First-principles data

In the lab, Nb (Im-3m) shows a volume of 17.98 Å³/atom (diffraction). With MS2, we obtain for hexagonal close-packed Nb a V/N of 18.3 Å3/atom.

Calculations on LiCo6P4 (space group P-6m2) (-2% biaxial strain in the (11-20) plane) with PET-OMAD-S (machine-learned potential) yield a V/N of 10.6 Å3/atom.

With SevenNet-0+D3(BJ) (machine-learned potential), we obtain for GeSi5N8 (space group #166) (ε_biax = +1.6% in the (0001) plane) a V/N of 8.8 Å3/atom.

Calculations on TaSi3C2Ge2 (space group P3m1) with rVV10 yield a V/N of 15.7 Å3/atom.

Calculations on SnGeS4 (space group P-3m1) with DFT (LDA) yield a V/N of 19.9 Å3/atom.

Experiment gives LuIn3 (Pm-3m) a volume of 23.59 Å³/atom (diffraction). With DFT (PBE), we obtain for LuIn3 (space group Pm-3m) a V/N of 24.5 Å3/atom.

Measurements on MnSe (Fm-3m) find a volume of 20.66 Å³/atom (diffraction). Calculations on MnSe (space group #225) with DFT (PBEsol) (remark: not the ground state) yield a V/N of 17.9 Å3/atom.

With DFT (PBEsol), we obtain for CoCu (space group #65) a V/N of 10.9 Å3/atom.